Computed values

rhombohedral As3Ga7P4 [R3m] was studied in PBE, where its density ρ equals 4.502 g/cm3, its avg. NN distance rNN equals 2.405 Å, its cell parameter a equals 3.965 Å, its cell parameter along the c axis equals 68.01 Å and its Ga-site bond length averaged over the 4 nearest neighbours equals 2.429 Å. Within PBE+D3(BJ), orthorhombic Cl2HgO2Ti [Pmm2] is found to have a density ρ of 5.266 g/cm3, an avg. NN distance rNN of 2.178 Å, a cell parameter a of 3.391 Å, a unit cell dimension b of 3.731 Å, a cell parameter along the c axis of 8.756 Å and a Hg-site bond length averaged over the 6 nearest neighbours of 2.562 Å. Within PBEsol, CuNbS3 [R3c] is found to have a density ρ of 4.670 g/cm3, an avg. NN distance rNN of 2.304 Å, a cell parameter a of 6.109 Å, a cell parameter along the c axis of 16.67 Å and a Cu-site bond length averaged over the 6 nearest neighbours of 2.513 Å. Within PBEsol, cubic AlCoCuRh [F-43m] is found to have a density ρ of 8.675 g/cm3, an avg. NN distance rNN of 2.503 Å, a cell parameter a of 5.781 Å and a Rh-site bond length averaged over the 8 nearest neighbours of 2.503 Å. Within PBEsol, hexagonal Mg3Pt2 [P63/mmc] is found to have a density ρ of 7.819 g/cm3, an avg. NN distance rNN of 2.641 Å, a cell parameter a of 4.267 Å, a cell parameter along the c axis of 12.47 Å and an avg. 1NN shell distance (Mg site) of 2.927 Å. Within r2SCAN, orthorhombic HgSeSnTe [Ima2] is found to have a density ρ of 7.335 g/cm3, an avg. NN distance rNN of 2.846 Å, a cell parameter a of 7.208 Å, a unit cell dimension b of 7.768 Å, a cell parameter along the c axis of 8.505 Å and a Hg-site bond length averaged over the 4 nearest neighbours of 2.838 Å. rhombohedral ordered Mg0.5Zn0.5SnO3 [R3] was studied in PBEsol, where its density ρ equals 6.165 g/cm3, its avg. NN distance rNN equals 2.037 Å, its cell parameter a equals 5.292 Å, its cell parameter along the c axis equals 14.10 Å and its Mg-site bond length averaged over the 6 nearest neighbours equals 2.122 Å. Within PBE, monoclinic C5W6 [C2/m] is found to have a density ρ of 15.92 g/cm3, an avg. NN distance rNN of 2.155 Å, a cell parameter a of 5.302 Å, a unit cell dimension b of 9.187 Å, a cell parameter along the c axis of 5.280 Å and an interaxial angle β in the conventional cell of 109.4 °. Within PBE, trigonal Al2GaH9 [P-3m1] is found to have a density ρ of 1.791 g/cm3, an avg. NN distance rNN of 1.723 Å, a cell parameter a of 4.878 Å, a cell parameter along the c axis of 5.974 Å and a H-site bond length averaged over the 2 nearest neighbours of 1.725 Å. Within PBEsol, tetragonal GaN4Sc2Y [I-4m2] is found to have a density ρ of 5.383 g/cm3, an avg. NN distance rNN of 2.226 Å, a cell parameter a of 4.567 Å, a cell parameter along the c axis of 9.008 Å and a Ga-site bond length averaged over the 6 nearest neighbours of 2.277 Å. Within PBE, Ga2ZrWO8 [Amm2] is found to have a density ρ of 4.021 g/cm3, an avg. NN distance rNN of 1.818 Å, a cell parameter a of 8.270 Å, a unit cell dimension b of 6.221 Å, a cell parameter along the c axis of 8.710 Å and a Ga-site bond length averaged over the 6 nearest neighbours of 2.261 Å. Within PBE, trigonal ordered AlP0.25As0.375Sb0.375 [P3m1] is found to have a density ρ of 3.574 g/cm3, an avg. NN distance rNN of 2.500 Å, a cell parameter a of 4.132 Å, a cell parameter along the c axis of 27.27 Å and an Al-site bond length averaged over the 4 nearest neighbours of 2.542 Å. cubic Li2PtSb [F-43m] was studied in PBEsol (remark: doubtful), where its density ρ equals 8.883 g/cm3. Within PBE, cubic ordered Sc0.75In0.25N [Pm-3m] is found to have a density ρ of 5.332 g/cm3, an avg. NN distance rNN of 2.283 Å, a cell parameter a of 4.566 Å and a Sc-site bond length averaged over the 6 nearest neighbours of 2.283 Å. Within PBE+D3(BJ), MoTaSe4 [P-6m2] is found to have a density ρ of 7.987 g/cm3, an avg. NN distance rNN of 2.562 Å, a cell parameter a of 3.354 Å, a cell parameter along the c axis of 12.65 Å and a Ta-site bond length averaged over the 6 nearest neighbours of 2.581 Å. Within PBE, hexagonal N2NbTi [P-6m2] is found to have a density ρ of 6.900 g/cm3, an avg. NN distance rNN of 2.165 Å, a cell parameter a of 2.961 Å, a cell parameter along the c axis of 5.348 Å and a Ti-site bond length averaged over the 6 nearest neighbours of 2.159 Å. In2GaScN4 [Pm] was studied in r2SCAN, where its density ρ equals 5.827 g/cm3, its avg. NN distance rNN equals 2.042 Å, its cell parameter a equals 5.501 Å, its unit cell dimension b equals 3.445 Å, its cell parameter along the c axis equals 6.020 Å and its interaxial angle β in the conventional cell equals 90.14 °. Within PBEsol, C40 TaSi2 [P6422] is found to have a density ρ of 9.135 g/cm3, an avg. NN distance rNN of 2.569 Å, a cell parameter a of 4.770 Å, a cell parameter along the c axis of 6.562 Å and a Ta-site bond length averaged over the 10 nearest neighbours of 2.693 Å. In experiments on it, the density is 9.14 g/cm³ (hexagonal, theoretical density) and a = 4.773, c = 6.552 Å (CrSi2 type). Ni2BiSb [P-6m2] was studied in PBE, where its density ρ equals 9.888 g/cm3, its avg. NN distance rNN equals 2.606 Å, its cell parameter a equals 4.067 Å, its cell parameter along the c axis equals 5.254 Å and its Ni-site bond length averaged over the 8 nearest neighbours equals 2.675 Å. tetragonal NiO [P4/nmm] was studied in rev-vdW-DF2, where its density ρ equals 5.982 g/cm3, its avg. NN distance rNN equals 1.902 Å, its cell parameter a equals 3.718 Å, its cell parameter along the c axis equals 2.999 Å and its Ni-site bond length averaged over the 4 nearest neighbours equals 1.902 Å. In experiments on NiO (cubic, Fm-3m), the density is 6.67 g/cm³ (298 K). Within r2SCAN, monoclinic Ga2N3Y [C2/c] is found to have a density ρ of 6.564 g/cm3, an avg. NN distance rNN of 2.090 Å, a cell parameter a of 5.356 Å, a unit cell dimension b of 9.837 Å, a cell parameter along the c axis of 5.402 Å and an interaxial angle β in the conventional cell of 106.0 °. hexagonal BaLu2Zr [P-6m2] was studied in PBEsol, where its density ρ equals 7.950 g/cm3, its avg. NN distance rNN equals 3.266 Å, its cell parameter a equals 3.463 Å, its cell parameter along the c axis equals 11.63 Å and its Lu-site bond length averaged over the 12 nearest neighbours equals 3.500 Å. cubic Laves phase Al2Lu ((001) in-plane biaxial strain of -0.75%) was studied in PBE, where its density ρ equals 6.590 g/cm3, its avg. NN distance rNN equals 2.880 Å, its shortest Lu–X distance (X in the first shell) equals 3.196 Å, its d_max from Lu to its first coordination shell equals 3.346 Å and its perpendicular strain ε⊥ along the (001) normal equals 0.322 %. Measurements on unstrained Al2Lu (Fd-3m) find a density of 6.552 g/cm³ (X-ray density). Within PBEsol, cubic ordered Ga0.5Al0.5 [Pm-3m] is found to have a density ρ of 4.628 g/cm3, an avg. NN distance rNN of 2.825 Å, a cell parameter a of 3.262 Å and a smallest separation between any gallium atom and another atom of 2.825 Å. hexagonal CoRh [P-6m2] was studied in PBE, where its density ρ equals 10.47 g/cm3, its avg. NN distance rNN equals 2.600 Å, its cell parameter a equals 2.656 Å, its cell parameter along the c axis equals 4.200 Å and its Rh-site bond length averaged over the 12 nearest neighbours equals 2.628 Å. orthorhombic BiHf2KO6 [Amm2] was studied in PBE, where its density ρ equals 8.083 g/cm3, its avg. NN distance rNN equals 2.146 Å, its cell parameter a equals 8.303 Å, its unit cell dimension b equals 5.812 Å, its cell parameter along the c axis equals 5.969 Å and its avg. 1NN shell distance (Bi site) equals 2.182 Å. tetragonal ordered FePd2Ge0.5Si0.5 [P4/mmm] was studied in LDA (remark: not the ground state), where its density ρ equals 10.11 g/cm3, its avg. NN distance rNN equals 2.616 Å, its cell parameter a equals 3.778 Å, its cell parameter along the c axis equals 7.342 Å and its Pd-site bond length averaged over the 12 nearest neighbours equals 2.646 Å. TaNbS8 [P422] was studied in PBE, where its density ρ equals 4.631 g/cm3, its avg. NN distance rNN equals 2.266 Å, its cell parameter a equals 5.545 Å, its cell parameter along the c axis equals 6.185 Å and its S-site bond length averaged over the 5 nearest neighbours equals 2.626 Å. zinc-blende AlAs was studied in PBEsol, where its density ρ equals 3.684 g/cm3, its avg. NN distance rNN equals 2.462 Å, its cell parameter a equals 5.685 Å and its smallest separation between any aluminum atom and another atom equals 2.462 Å. Measurements on it find a density of 3.76 g/cm³ (zincblende, calculated from lattice parameter) and a = 5.661 Å (cubic, 300 K). rhombohedral IrNb2NiSi2 [R-3m] was studied in PBEsol, where its density ρ equals 8.373 g/cm3, its avg. NN distance rNN equals 2.466 Å, its cell parameter a equals 3.880 Å, its cell parameter along the c axis equals 22.50 Å and its Ir-site bond length averaged over the 6 nearest neighbours equals 2.535 Å. Within PBEsol, Pb2SrP2O8 [R-3m] is found to have a density ρ of 6.702 g/cm3, an avg. NN distance rNN of 1.754 Å, a cell parameter a of 5.426 Å, a cell parameter along the c axis of 20.17 Å and a Pb-site bond length averaged over the 10 nearest neighbours of 2.749 Å. 2H-Se2Ta was studied in r2SCAN+D3(BJ), where its density ρ equals 8.418 g/cm3, its avg. NN distance rNN equals 2.593 Å, its cell parameter a equals 3.449 Å, its cell parameter along the c axis equals 12.97 Å and its smallest separation between any tantalum atom and another atom equals 2.593 Å. Experimentally, it has a density of 8.66 g/cm³ (2H) and a = 3.43, c = 12.71 Å (diffraction).